According to PBEsol, Al₆CuRu₅ (Cmmm) (uniaxial [001] strain of -3.6%, laterally clamped) has a mean distance to the nearest neighbour of 2.525 Å, a shortest distance from Al to its first shell of neighbours of 2.514 Å and a longest distance from Al to its first shell of neighbours of 3.087 Å. According to optB88-vdW, β-Si₃N₄ has a calculated smallest direct gap of 4.624 eV. Experiment gives Si3N4 (cubic spinel, Fd-3m) a band gap of 4.8 eV (powder, soft X-ray absorption and emission spectroscopy). At the r2SCAN level, AlNiAgPt (Pmmm) shows a density of states within about 0.2 eV of the Fermi level of 0.280 states/eV per atom and a mean Fermi velocity of 4.250 10⁵ m/s. At the rigid-ion Morse (force field) level, akimotoite (MgSiO₃) (R3̄) (+3% equibiaxial strain in (0001), other strain components zero) shows an energy relative to the unstrained cell of 23.05 meV/atom and a mean in-plane stress, positive in tension of 11.78 GPa. According to PBE, SnWO₄ (P4/mmm) ((110)-plane biaxial strain: -1.2%) has a strain normal to the (110) plane of 0.448 %. According to LDA, ordered CaZr₀.₅Ti₀.₅O₂S (I4mm) has a lowest optical phonon at the zone centre (negative if imaginary) of 151.2 cm⁻¹ and a mean electronic relative permittivity of 5.593. According to PBEsol, B2 CoHf (Pm3̄m) (remark: not the ground state) has a volume of 15 Å³/atom. In the lab, CoHf (Pm-3m) shows a volume of 15.84 Å³/atom (diffraction). At the PBE level, a two-dimensional (2D) nanosheet of ReWSe₄ shows a density of states within about 0.2 eV of the Fermi level of 0.425 states/eV per atom. According to PBE, LiSi2C4 (Amm2) (on the lattice of LiGe2C4) has a calculated band gap of 0.0 eV. According to r2SCAN, ScCu3Ga2O6 (C2/m) has a volume of 11 Å³/atom. According to PBEsol, Zr₄Hf₂CN₅ (P3m1) has an energy of formation of -1.8 eV/atom. At the LDA level, ZnGeN₂ (P3m1) (+0.8% uniaxial strain parallel to [112̄0]) (remark: doubtful: the gap is so narrow that the bands may be crossed or inverted) shows a calculated smallest direct gap of 0.058 eV. In the lab, unstrained ZnGeN2 (Pna21) shows a band gap of 3.2 eV (powder, diffuse reflectance at room temperature). At the r2SCAN level, low-temperature monoclinic BiBaO₃ (P2₁/c) shows a mean distance from the Ba site to its 8 nearest neighbours of 2.936 Å. According to PBEsol, Fe₃TeO₆ (R3̄) (remark: not the ground state) has a calculated band gap of 0.0 eV. At the CHGNet 0.3.0 (machine-learned potential) level, Ti (Fm3̄m) shows a volume of 17 Å³/atom. In the lab, Ti (P63/mmc) shows a volume of 17.66 Å³/atom (diffraction). According to BLYP, tetragonal rutile SnO₂ has a bulk modulus of 134 GPa. Experimentally, SnO2 (P42/mnm) has a bulk modulus of 200 GPa (cassiterite, isothermal). According to MACE-MPA-0 (machine-learned potential), ZnNdSbO (P4/nmm) ((001)-plane biaxial strain: +0.75%) has an energy relative to the unstrained cell of 0.943 meV/atom and a mean in-plane stress, positive in tension of 0.940 GPa. At the PBE level, ordered Sr₀.₅Ca₀.₅TiO₃ (Cmcm) ((001)-plane biaxial strain: +2%) shows a calculated band gap of 2.0 eV. At the AM05 level, calcite LuBO3 (R-3c) shows a hole mass (harmonic mean over directions) of 1.242 m_e. According to GLLB-SC, cubic TiCaO₃ has a calculated band gap of 4.0 eV. When TiCaO3 (Pnma) is measured, the band gap is 3.51 eV (powder, 295 K, UV-vis). According to PBE+U, a two-dimensional (2D) nanosheet of CuF₂ has an electron affinity of 5.2 eV. According to PBE, ordered Sr₀.₅Ba₀.₅RuO₃ (I4̄2m) has a density of states within about 0.2 eV of the Fermi level of 0.435 states/eV per atom, a spin polarisation near the Fermi level of -27.69 % and a largest spin moment on one atom of 1.012 μB. According to optB88-vdW, PbInAsI₂ (P6̄m2) has a lowest optical phonon at the zone centre (negative if imaginary) of -107.5 cm⁻¹. At the PET-OMat-S+D3(BJ) (machine-learned potential) level, BiSbTe₃ (Cm) (Cm-type order, 56% pairs of dissimilar atoms) shows an energy of formation of -0.2 eV/atom. According to PBE, HfNbO4 (P-4m2) (-2.4% uniaxial strain along [110]) has a volume of 11 Å³/atom. According to LDA, Hf₂In₂O₇ (C2/m) (remark: doubtful) has a hole mass (harmonic mean over directions) of 2.337 m_e. At the PBE level, ordered Sn₀.₁₂₅Ge₀.₈₇₅ (R3) ((0001)-plane biaxial strain: +1.2%) shows a lattice constant a of 10.40 Å, a lattice constant c of 6.027 Å, a density of 5.534 g/cm³, a mean distance to the nearest neighbour of 2.535 Å, a shortest distance from Ge to its first shell of neighbours of 2.491 Å and a longest distance from Ge to its first shell of neighbours of 2.751 Å. According to PBEsol, a two-dimensional (2D) nanosheet of MnCdCl₄ has an ionization energy of 6.2 eV. According to r2SCAN, AlGa₂AsSb₂ (P3m1) has a bulk modulus of 58 GPa. At the PET-OMat-S (machine-learned potential) level, W2PtSi5 (P4/mmm) shows an energy of formation of 0.2 eV/atom. At the PET-OMat-S (machine-learned potential) level, ordered PtNiGe₀.₅Si₁.₅ (Pm) ((001)-plane biaxial strain: -0.8%) shows a volume of 14 Å³/atom. At the PET-OMAD-S (machine-learned potential) level, SnHf₃S₈ (I4̄2m) shows an energy of formation of -1.2 eV/atom.